Calculated properties

CaMg₂Sb₂ (P3̄m1), on the lattice of CaMg2Bi2 by SevenNet-l3i5+D3(BJ) (machine-learned potential) => incompressibility 34 GPa
monoclinic HfO₂ by MACE-MPA-0+D3(BJ) (machine-learned potential) => incompressibility 195 GPa [experiment: bulk modulus 195 GPa (X-ray diffraction under pressure)]